Q: What does PBEsol give for rhombohedral CrFrS₂ (No. 166)?
A: The bulk elastic modulus is 59 GPa.

Task: estimate the MACE-MPA-0 (machine-learned potential) result for rhombohedral Bi₂O₆PbZn (No. 146).
Answer: bulk elastic modulus 67 GPa

Q: What does HSE06 give for LiNbRhTl (F-43m)?
A: The bulk elastic modulus is 153 GPa.

Task: estimate the MACE-MPA-0 (machine-learned potential) result for orthorhombic C₃TaTi₃ (No. 63).
Answer: bulk elastic modulus 254 GPa

Task: estimate the EAM (force field) result for orthorhombic AlMgZr₆ (No. 65) (Cmmm ordered phase).
Answer: bulk elastic modulus 95 GPa

Task: estimate the PET-OMat-S+D3(BJ) (machine-learned potential) result for monoclinic BrI₃Mg₄Te₂ (No. 8).
Answer: bulk elastic modulus 24 GPa

Task: estimate the SevenNet-l3i5 (machine-learned potential) result for hexagonal AuIn₃La₃Pt₂ (No. 189).
Answer: bulk elastic modulus 81 GPa

Task: estimate the PET-OMat-S (machine-learned potential) result for Mn2Fe2CoNi3 (Fmmm) (remark: doubtful: the cells may differ in a second way, such as a distortion that only some of them made, so their differences needn't come from the stated change).
Answer: bulk elastic modulus 124 GPa

Task: estimate the PET-OMat-S (machine-learned potential) result for tetragonal CuHfZr (No. 123).
Answer: bulk elastic modulus 108 GPa

Task: estimate the PET-OMAD-S (machine-learned potential) result for orthorhombic Cd₂Hg₂SeTe₃ (No. 42).
Answer: bulk elastic modulus 43 GPa

Q: What does MACE-MPA-0 (machine-learned potential) give for orthorhombic CN (No. 58)?
A: The bulk elastic modulus is 283 GPa.
In the lab, it shows a bulk modulus of 365 GPa (single crystal, single-crystal XRD on decompression).

Q: What does SevenNet-l3i5+D3(BJ) (machine-learned potential) give for monoclinic GdRbSSe (No. 10)?
A: The bulk elastic modulus is 40 GPa.